Calculated properties

ReSTe (P-3m1); PBE+D3(BJ); cell volume per atom 20.2 Å³/atom [expt.: ReSTe (F-43m): volume 21.19 Å³/atom (diffraction)]